First-principles data

DFT-PBEsol predicts that a neutral Nb vacancy in TaNbAl2 [P4/mmm] (32-atom cell, from the pure elements) has a formation enthalpy of 1.89 eV.
r²SCAN+rVV10 gives a lead dopant on an indium site (site 2 of 2) in Y$_9$In$_3$N$_2$ [P$\bar{3}$m1, #164] (1 in every 6 substituted) a near-Fermi-level density of states (DOS, window half-width ≈ 0.4 eV) of 0.716 states/eV per atom.
DFT-PBEsol predicts that La6CoRhC8 [P-1] has an atomic volume of 16.8 Å^3/atom.
r²SCAN+rVV10 gives Sc$_3$SnO [P4/mbm, #127] a heat of formation of -1.70 eV per atom.
BLYP gives an arsenic dopant on a selenium site in Ca$_2$SeTe [P4/mmm, #123] (x_As = 25%) a total spin magnetic moment of the cell of 0.906 μB.
DFT-PBEsol predicts that Ti$_2$MnFeRh$_2$Al$_2$ [P$\bar{4}$m2, #115] has a near-Fermi-level density of states (DOS, window half-width ≈ 0.4 eV) of 0.674 states/eV per atom, a spin polarization ratio near the Fermi energy of -49.33 % and a largest atomic spin magnetic moment of 0.945 μB.
DFT-HSE06 predicts that the (10$\bar{1}$0) surface of LaAg$_3$In$_2$ [P6$_3$/mmc, #194] (12.4 Å thin film) has a vacuum work function of 4.20 eV.
DFT-PBEsol gives the (11$\bar{2}$0) surface of Hf$_3$O [P6$_3$22, #182] (11.0 Å thin film) a near-Fermi-level density of states (DOS, window half-width ≈ 0.2 eV) of 0.726 states/eV per atom.
vdW-DF-cx predicts that the (100) surface of MgPt$_2$Al [I4/mmm, #139] (4.1 Å thin film) (remark: doubtful) has a near-Fermi-level density of states (DOS, window half-width ≈ 0.2 eV) of 0.475 states/eV per atom.
DFT (LDA) predicts that a carbon dopant on a fluorine site (2-fold site) in CaAg$_5$F$_8$ [I$\bar{4}$, #82] (1 in every 16 substituted) has a near-Fermi-level density of states (DOS, window half-width ≈ 0.4 eV) of 0.268 states/eV per atom.
DFT-HSE06 predicts that the (100) surface of AgCu2PSe4 [I-42m] (11.4 Å film) has a calculated E$_g$^dir of 1.931 eV.
B3PW91 predicts that distrontium stannate (Sr$_2$SnO$_4$) [Pbam, #55] has a calculated widest DOS gap near the Fermi level E$_F$ of 4.423 eV and a calculated energy gap between occupied and unoccupied states of 4.423 eV. Measurements on Sr2SnO4 (Cmce) find an optical gap of 4.6 eV (roughly, at an unstated temperature, by optical absorption).